DFT results

At the HSE06 level, trigonal InGeCrF₆ (P3, no. 143) (in the InSnCrF₆ lattice) shows a maximum local spin moment of 2.578 μ_B. At the LDA level, orthorhombic MgV₂O₅ (Cmcm, no. 63) shows a maximum local spin moment of 0.967 μ_B. At the r2SCAN level, rhombohedral CaNi₄O₈ (R-3m, no. 166) ((0001)-plane biaxial strain: +0.5%) shows a maximum local spin moment of 1.688 μ_B, a strain energy of 0.602 meV atom⁻¹ and an average in-plane stress (tensile positive) of 1.662 GPa. At the HSE06 level, rhombohedral RbOsF₆ (R-3m, no. 166) (in the CsOsF₆ lattice) shows a maximum local spin moment of 1.731 μ_B. According to HSE12, Ba2FeWO6 (Fm-3m) has a maximum local spin moment of 3.987 μ_B. Experiment gives Ba2FeWO6 (I4/m) an ordered moment of 3.49 μB (for Fe, 10 K, neutron powder diffraction). According to MGGAC, La6IrO12 (R-3) (+2.4% uniaxial strain along [0001]) has a maximum local spin moment of 0.570 μ_B. According to HISS, rhombohedral Mn₄SSeTe₂ (R3m, no. 160) has a maximum local spin moment of 4.653 μ_B. At the HSE06 level, tetragonal La₂FeAlO₆ (I4/m, no. 87) ((001)-plane biaxial strain: -1.5%) (remark: not the ground state) shows a maximum local spin moment of 4.135 μ_B and an average in-plane stress (tensile positive) of -5.300 GPa. At the r2SCAN+rVV10 level, trigonal InMnGaF₆ (P312, no. 149) ((0001)-plane biaxial strain: -1.5%) shows a maximum local spin moment of 4.416 μ_B, a strain energy of 1.949 meV atom⁻¹ and an average in-plane stress (tensile positive) of -1.284 GPa. According to TASK, SrCuBr4 (I4/mcm) has a maximum local spin moment of 0.497 μ_B. At the PBEsol level, triclinic Ca₂LaRuO₆ (P-1, no. 2) (in the Ba₂LaRuO₆ lattice) shows a maximum local spin moment of 1.732 μ_B. According to HSE06, alpha-MnSe (remark: not the ground state) has a maximum local spin moment of 4.702 μ_B. According to HSE06, monoclinic Li₂TiCrS₄ (P2/m, no. 10) has a maximum local spin moment of 3.003 μ_B. According to optB86b-vdW, BaNi (P63/mmc) (on the lattice of BaPt) has a maximum local spin moment of 0.000 μ_B. At the PBEsol level, SrRuTeO6 (P312) (-2.4% uniaxial strain along [0001]) shows a maximum local spin moment of 1.231 μ_B, a strain energy of 2.209 meV atom⁻¹ and a uniaxial tensile stress (negative in compression) of -2.063 GPa. According to HSE06, trigonal Eu₂O₂Se (P-3m1, no. 164) (uniaxial [11-20] strain of -2%) has a maximum local spin moment of 5.971 μ_B, a strain energy of 3.311 meV atom⁻¹ and a uniaxial tensile stress (negative in compression) of -2.944 GPa.